Computed values

compound	space group	system	measured	functional	remark	result
SnPdAuIn	No. 156	-	-	SevenNet-l3i5 (machine-learned potential)	without LO-TO splitting	highest zone-center phonon frequency 157 cm⁻¹
Ga2Au	No. 225	+1.5% biaxial strain in the (001) plane	unstrained Ga2Au (Fm-3m): resistivity = 12.9 μΩ cm (293 K, quoted from Jan and Pearson); unstrained Ga2Au (fluorite, Fm-3m): electron–phonon coupling constant = 0.442 (single crystal, by McMillan's formula, from measured Tc, assuming mu* = 0.1)	DFT (PBEsol)	-	resistivity from phonons at 300 K (in the basal plane) 9.469 μΩ cm; resistivity from phonons at 300 K (along c) 10.37 μΩ cm; electron-phonon coupling constant λ 0.525; electrons' mean free path at 300 K 11.18 nm
NbTiC	No. 156	-	-	PET-OMAD-S (machine-learned potential)	-	lowest optical phonon at the zone centre (negative if imaginary) 212.3 cm⁻¹
CaGaSiH	P3m1	-	volume = 17.26 Å³/atom (diffraction)	r2SCAN meta-GGA	-	volume 17.2 Å³ per atom